DFT results

1. Fe2TiO4 (Fd-3m): r2SCAN electronic DOS in a window of about ±0.4 eV centered on the Fermi energy 0.440 states/eV per atom, spin polarisation in the vicinity of the Fermi level -100 %, maximum local spin moment 3.649 Bohr magnetons [experimental value: Fe2TiO4 (phase not stated): ordered moment 4.2 μB (for Fe, 4.2 K)]
2. trigonal MoRuIrO₆ (molybdenum ruthenium iridium oxide) (P3m1), -2.4% isotropic strain within the (0001) plane: PBEsol a 3.380 angstrom, unit-cell parameter c 8.531 angstrom, volumetric mass density 9.546 g/cm^3, mean nearest-neighbour (NN) spacing 2.080 angstrom, shortest Mo–neighbor distance in the first coordination shell 2.079 angstrom, maximum first-shell bond length around molybdenum 2.183 angstrom
3. tetragonal intermetallic CoPtNiGa (P4/nmm): PBEsol+SOC net magnetic moment μ 0.42 μB/atom
4. trigonal SrRuTeO₆ (P312): PBEsol polycrystalline shear modulus in the Voigt-Reuss-Hill approximation 44.90 GPa, aggregate Young's modulus Y (VRH) 117.4 GPa, single-crystal elastic constant C11 218.4 GPa, single-crystal elastic constant C12 114.8 GPa, single-crystal elastic constant C13 57.79 GPa, single-crystal elastic constant C33 106.9 GPa
5. La2ScO2 (I4/mmm): PBEsol formation energy -2.01 eV/atom
6. trigonal VPtSSe₃ (P3m1): r2SCAN+D3(BJ) (remark: doubtful: the cell is unstable against strain in DFT) single-crystal elastic constant C11 100.9 GPa, single-crystal elastic constant C12 93.52 GPa, single-crystal elastic constant C13 28.61 GPa, single-crystal elastic constant C33 44.71 GPa, single-crystal elastic constant C44 12.00 GPa
7. rhombohedral RaPtCl₆ (radium platinum chloride) (R3̄m), -0.75% isotropic strain within the (0001) plane: HSE06 computed band-gap energy 3.00 eV
8. tetragonal CaAg₂Si₂ (calcium silver silicide) (I4/mmm): PBEsol cell volume per atom 18.5 Å³/atom
9. Li3Ge (Fm-3m): r2SCAN+rVV10 (remark: doubtful: it includes the strain energy of another functional's geometry) formation energy -0.37 eV/atom
10. orthorhombic intermetallic CrRh₂ (Pnma): TM (remark: doubtful: it includes the strain energy of another functional's geometry) formation energy -0.07 eV/atom
11. hexagonal RbCoO₂ (rubidium cobalt oxide) (P6₃/mmc): RPA@r2SCAN (remark: doubtful: it includes the strain energy of another functional's geometry) formation energy -1.24 eV/atom
12. orthorhombic NaSbO₃ (Cmcm), uniaxial strain ε = -2% along [010]: r2SCAN cell volume per atom 11.3 Å³/atom [experimental value: unstrained NaSbO3 (R-3): volume 12.92 Å³/atom (diffraction)]
13. tetragonal intermetallic Ti₂Cu₃ (I4/mmm), +0.5% isotropic strain within the (001) plane: PBEsol net magnetic moment μ 0.13 μB/atom
14. triclinic Nb₃VO₁₀ (niobium vanadium oxide) (P1), -0.8% isotropic strain within the (001) plane: r2SCAN a 4.794 angstrom, cell parameter along the b axis 5.472 angstrom, unit-cell parameter c 6.746 angstrom, volumetric mass density 5.058 g/cm^3, mean nearest-neighbour (NN) spacing 1.817 angstrom, shortest Nb–neighbor distance in the first coordination shell 1.777 angstrom
15. monoclinic NaHg₂InS₄ (sodium mercury indium sulfide) (Cm), at the lattice parameters of AgHg₂InS₄: PBEsol median of the optical transition energies 4.365 eV
16. tetragonal intermetallic MoRu₂Ni (P4/mmm), uniaxial strain ε = +1.6% along [100]: WC electronic DOS in a window of about ±0.2 eV centered on the Fermi energy 0.697 states/eV per atom, average electron speed at the Fermi level 4.413 10⁵ m/s
17. Y3InN2 (P63/mmc): PET-MAD-S 1.6 (machine-learned potential) bulk modulus B 108 GPa
18. CaAgAl4Ge2 (R-3m): BEEF-vdW formation energy -0.19 eV/atom
19. orthorhombic CuGeO3 (Pmma): rev-vdW-DF2 electronic DOS in a window of about ±0.2 eV centered on the Fermi energy 0.249 states/eV per atom, spin polarisation in the vicinity of the Fermi level -42.32 %, maximum local spin moment 0.584 Bohr magnetons
20. hexagonal Ta₅AlC₂ (tantalum aluminum carbide) (P6̄m2): HSE06 (remark: doubtful: it includes the strain energy of another functional's geometry) formation energy -0.56 eV/atom
21. rhombohedral PdPt₃GeSi₃ (R3), at the lattice parameters of PdNi₃GeSi₃: PBEsol electronic DOS in a window of about ±0.2 eV centered on the Fermi energy 0.344 states/eV per atom
22. orthorhombic AgCa₂GaS₄ (silver calcium gallium sulfide) (Pmn2₁): PET-MAD-S 1.6 (machine-learned potential) lowest ω_opt(Γ) (< 0 if imaginary) 23.77 1/cm
23. tetragonal intermetallic Rh₄AuMg₃ (I4₁/amd), at a pressure of 5 GPa: PBEsol electronic DOS in a window of about ±0.4 eV centered on the Fermi energy 0.815 states/eV per atom
24. rhombohedral GaAl₃BP₅ (R3m): PET-MAD-S 1.6 (machine-learned potential) cell volume per atom 18.7 Å³/atom
25. trigonal Ti₃VSi₂N₂ (P3̄m1): PBEsol electronic DOS in a window of about ±0.4 eV centered on the Fermi energy 0.491 states/eV per atom
26. high-temperature hexagonal BaAl₂O₄, uniaxial strain ε = +1.2% along [0001]: HSE06 cell volume per atom 15.0 Å³/atom [experimental value: unstrained BaAl2O4 (P6322): volume 14.82 Å³/atom (diffraction)]
27. NbFe2Ni8 (C2/m): PET-OMat-S (machine-learned potential) (remark: without LO-TO splitting) top zone-centre optical mode 261 1/cm
28. orthorhombic intermetallic Pt₃Ir₂CuAl₆ (Cmmm): LAK electronic DOS in a window of about ±0.4 eV centered on the Fermi energy 0.236 states/eV per atom
29. orthorhombic Ba₃SiBr₂ (Immm): HSE06 (remark: doubtful: it includes the strain energy of another functional's geometry) formation energy -1.47 eV/atom
30. rutile RuO₂, +1% isotropic strain within the (110) plane: GFN1-xTB (tight binding) E(ε) − E(0) 2.137 meV atom⁻¹, average in-plane stress (tensile positive) 3.190 GPa
31. Ta3Ge (I-4): PET-MAD-S 1.6 (machine-learned potential) bulk modulus B 180 GPa
32. tetragonal Rb₂IrCl₂Br₄ (I4/mmm): PBEsol computed band-gap energy 0.00 eV